{"compound": "SbB3S6", "space_group": "R3", "method": "DFT-HSE06", "calculated VBM–CBM gap [eV]": 1.75}
{"compound": "PdHf4Zr3O16", "space_group": "P1", "method": "DFT-r2SCAN", "calculated VBM–CBM gap [eV]": 2.00}
{"compound": "InSb₂Te₄", "space_group": "R-3m", "system": "(0001)-oriented surface", "method": "r²SCAN+rVV10", "specific surface energy [J/m^2]": 0.17}
{"compound": "K₂Mg₅B₄N₈", "space_group": "C2/c", "method": "DFT-r2SCAN", "modulus of elasticity in shear [GPa]": 14, "Young's modulus [GPa]": 40}
{"compound": "hexagonal InGaO₃", "space_group": "P6₃/mmc", "lab value": "InGaO3 (β-Ga2O3 type, C2/m): band gap = 3.3 eV (approximate)", "method": "DFT-HSE06", "calculated Eg (direct) [eV]": 3.51, "calculated fundamental gap including spin–orbit effects [eV]": 3.28}
{"compound": "CsGaSe2", "space_group": "C2/m", "method": "r²SCAN+rVV10, without spin-orbit coupling, averaged at 300 K, over all directions", "average effective mass of holes [m₀]": 1.58}
{"compound": "L12 trinickel silicide", "method": "DFT-r2SCAN", "area-averaged γ of the equilibrium crystal shape (ECS) [J/m^2]": 2.33, "surface area fraction of the dominant form on the equilibrium crystal shape [%]": 52, "equilibrium crystal shape (ECS) flatness": 1, "elongation of the equilibrium crystal shape": 1, "equilibrium morphology sphericity": 0.95, "formation energy at a particle size of 5 nm [eV/atom]": -0.246}
{"compound": "Mo₂AuN", "space_group": "R-3m", "method": "DFT-r2SCAN", "magnetization M [μ_B/atom]": 0.00}
{"compound": "AcMo6Se8", "space_group": "R-3", "method": "DFT-r2SCAN", "modulus of elasticity in shear [GPa]": 34, "Young's modulus [GPa]": 88}
{"compound": "Rb₅C₆", "space_group": "C222₁", "method": "DFT-HSE06", "calculated VBM–CBM gap [eV]": 0.00}
{"compound": "Ti₂AuO", "space_group": "P6₃/mmc", "method": "DFT-r2SCAN", "remark": "the magnetic order is undecided", "largest atomic magnetic moment [Bohr magnetons]": 0.08, "magnetization [T]": 0.05, "unsigned degree of spin polarisation at EF [%]": 1, "E(lowest non-FM order) − E(FM) [meV per magnetic atom]": 1}
{"compound": "Sc₂NiRu", "space_group": "Fm-3m", "method": "DFT-r2SCAN", "modulus of elasticity in shear [GPa]": 64, "Young's modulus [GPa]": 165}
{"compound": "Ti₂RuSi", "space_group": "Fm-3m", "method": "DFT-r2SCAN", "density [g/cm3]": 6.41, "energy relative to the most stable decomposition products [meV/atom]": 362, "E_coh per atom [eV/atom]": 5.57, "N(EF) [per eV per atom]": 1.21}
{"compound": "Na₆AlB₂₆N₂₆H₆(BH₄)₃", "space_group": "P3", "method": "DFT-HSE06", "calculated VBM–CBM gap [eV]": 3.68}
{"compound": "TlInSb₂", "space_group": "I-42d", "method": "r²SCAN+rVV10", "modulus of elasticity in shear [GPa]": 20, "Young's modulus [GPa]": 51}
{"compound": "MnBe₂As₂", "space_group": "P-3m1", "method": "DFT-r2SCAN", "bulk modulus B0 [GPa]": 85}
{"compound": "Ba4ZnO", "space_group": "P4/nmm", "system": "(111) surface", "method": "DFT-r2SCAN", "work function φ [eV]": 2.41}
{"compound": "Cu₇InAl₆O₁₄", "space_group": "R-3", "method": "DD-RSH-CAM with spin-orbit coupling", "calculated VBM–CBM gap [eV]": 4.07}
{"compound": "B2 YRh", "space_group": "Pm-3m", "system": "(110) surface", "method": "DFT-r2SCAN", "work function φ [eV]": 3.59}
{"compound": "orthorhombic silver gallium sulfide", "lab value": "AgGaS2 (I-42d): volume = 21.15 Å³/atom (diffraction)", "method": "r²SCAN+rVV10", "mean atomic volume [Å³/atom]": 21.3}
{"compound": "Bi₄RuNb₁₁O₃₆", "space_group": "P-1", "method": "DFT-HSE06", "calculated VBM–CBM gap [eV]": 2.39}
{"compound": "Li₂HgGeO₄", "space_group": "Pmn2₁", "method": "DFT-r2SCAN", "magnetization M [μ_B/atom]": 0.00}
{"compound": "BaCa(O2)2", "space_group": "C2/m", "method": "DFT-r2SCAN", "magnetization M [μ_B/atom]": 0.00}
{"compound": "Si₂AsPCl₂", "space_group": "P3", "method": "DFT-r2SCAN", "mean atomic volume [Å³/atom]": 28.8}
{"compound": "Ru₃O₃F₈", "space_group": "P4/mcc", "method": "DFT-r2SCAN", "E_f [eV/atom]": -1.62}
{"compound": "sodium dichromate", "space_group": "P-3", "system": "(11-20)-oriented surface", "method": "HSE06, as a correction to r²SCAN+rVV10", "remark": "the crystal distorts in a learned potential", "HSE06 ionisation potential (IP) [eV]": 7.98, "hybrid-functional (HSE06) electron affinity at the most stable facet [eV]": 5.11}
{"compound": "Rb3Sc8S12", "space_group": "P2/m", "method": "DFT-r2SCAN", "energy relative to the most stable decomposition products [meV/atom]": 28, "N(EF) [per eV per atom]": 0.30}
{"compound": "Cu₃AsTe₄", "space_group": "P6₃mc", "method": "DFT-r2SCAN", "E_f [eV/atom]": -0.06}
{"compound": "CsRbS", "space_group": "Pnma", "system": "(100) surface", "method": "r²SCAN+rVV10", "semilocal ionization energy [eV]": 2.61, "semi-local DFT electron affinity (EA) [eV]": -0.18}
{"compound": "Ba(O₂)₄", "space_group": "I4/m", "method": "DFT-r2SCAN", "calculated VBM–CBM gap [eV]": 0.00}
{"compound": "OsSi2P4", "space_group": "Cm", "system": "(010) surface", "method": "DFT-r2SCAN", "work function φ [eV]": 5.17}
{"compound": "lanthanum tungsten nitride", "space_group": "C2/c", "system": "(010)-oriented surface", "method": "DFT-r2SCAN", "specific surface energy [J/m^2]": 1.03}